DFT results

Formula  Space group  System  Functional  Calculated largest energy gap near the Fermi level [eV]  Calculated electronic gap between occupied and empty levels [eV]  experiment
Mo5S3Se7  Cm  -  HSE06+D3(BJ)  1.446  1.446  -
Sn₄Ge₄SeTe₇  P1  -  HSE06 hybrid DFT  0.549  0.549  -
Ba₂Ca₂PBiO  I4mm  -  HSE06 hybrid DFT  0.902  0.902  -
AgCrO3F  C2/m  S substituting for O (1-fold site), 1 in 12  DD-RSH-CAM  3.080  3.080  -
Y₂SSeH₂  P3̄m1  neutral Se_{S}, 54-atom cell  DD-PBE0  2.735  2.735  -
Al₄P₃As  Amm2  neutral P_{Al} (site 1 of 5), 32-atom cell  HSE06 hybrid DFT  0.953  0.148  -
tin zinc oxide (Sn₂ZnO₃)  Pmn2₁  neutral V_{O} (next to 1 Sn and 2 Zn), 24-atom cell  rVV10  0.870  0.870  -
2H-ScCuO2  P63/mmc  -  PBEsol+SOC  2.322  2.322  ScCuO2 (3-layer polytype, R-3m): optical gap = 3.88 eV (powder, UV-vis absorption spectra)